{"compound": "BaBi2O6", "space_group": "P-31m, no. 162", "measured": "optical gap = 2.6 eV (diffuse reflectance)", "method": "HSE06", "computed lowest direct bandgap [eV]": 2.99, "theoretical density [g/cm3]": 6.94, "E_compound − E_competing phases [meV/atom]": -11}
{"compound": "chalcopyrite CuGaTe2", "space_group": "I-42d", "measured": "band gap = 1.23 eV (chalcopyrite)", "method": "HSE06", "computed lowest direct bandgap [eV]": 1.32}
{"compound": "Zn2SiS4", "space_group": "I-42m, no. 121", "method": "HSE06", "computed lowest direct bandgap [eV]": 4.38}
{"compound": "perovskite calcium zirconium sulfide", "space_group": "Pnma, no. 62", "method": "HSE06", "computed lowest direct bandgap [eV]": 2.02, "computed electronic band gap Eg with SOC included [eV]": 2.00}
{"compound": "Na3AgSn2O6", "space_group": "C2/m, no. 12", "method": "r2SCANh", "computed lowest direct bandgap [eV]": 2.72, "computed electronic band gap Eg with SOC included [eV]": 2.23, "theoretical density [g/cm3]": 5.71, "E_compound − E_competing phases [meV/atom]": 20}
{"compound": "MgIn2S4", "space_group": "Fd-3m", "method": "HSE06", "computed lowest direct bandgap [eV]": 2.75, "computed electronic band gap Eg with SOC included [eV]": 2.73}
{"compound": "LaLuO3", "space_group": "Pnma", "measured": "optical gap = 5.6 eV (perovskite)", "method": "HSE06", "computed lowest direct bandgap [eV]": 6.33, "computed electronic band gap Eg with SOC included [eV]": 6.30}
{"compound": "stannite copper zinc germanium selenide", "measured": "Cu2ZnGeSe4 (I-4): band gap = 1.38 eV (powder, diffuse reflectance)", "method": "r2SCAN", "computed lowest direct bandgap [eV]": 0.09}
{"compound": "ordered SnSe0.75S0.25", "space_group": "Pmn2_1, no. 31", "measured": "SnSe0.75S0.25 (alloy, Pnma): band gap = 0.94 eV (300 K)", "method": "HSE06", "computed lowest direct bandgap [eV]": 0.59}
{"compound": "Ba3Ge2B6O16", "space_group": "P-1, no. 2", "method": "HSE06", "computed lowest direct bandgap [eV]": 6.40, "computed electronic band gap Eg with SOC included [eV]": 6.30}
{"compound": "LiYTe2", "space_group": "R-3m, no. 166", "method": "HSE06", "computed lowest direct bandgap [eV]": 2.92}
{"compound": "La4Ce7O20", "space_group": "P-1, no. 2", "method": "HSE06", "computed lowest direct bandgap [eV]": 3.62, "computed electronic band gap Eg with SOC included [eV]": 3.48}
{"compound": "Rb2Tl12Te7", "space_group": "P-6, no. 174", "method": "HSE06", "computed lowest direct bandgap [eV]": 1.12, "computed electronic band gap Eg with SOC included [eV]": 0.76, "theoretical density [g/cm3]": 7.10, "E_compound − E_competing phases [meV/atom]": 42}
{"compound": "BaCd2O3", "space_group": "Immm, no. 71", "method": "HSE06", "computed lowest direct bandgap [eV]": 2.28, "computed electronic band gap Eg with SOC included [eV]": 1.58, "theoretical density [g/cm3]": 7.09, "E_compound − E_competing phases [meV/atom]": 17}
{"compound": "scandium tellurate (Sc2TeO6)", "space_group": "P321, no. 150", "method": "HSE06", "computed lowest direct bandgap [eV]": 5.16, "computed electronic band gap Eg with SOC included [eV]": 5.05, "theoretical density [g/cm3]": 4.90, "E_compound − E_competing phases [meV/atom]": -89}
{"compound": "ZnMnSi2O6", "space_group": "C2/c", "method": "HSE06", "computed lowest direct bandgap [eV]": 4.29}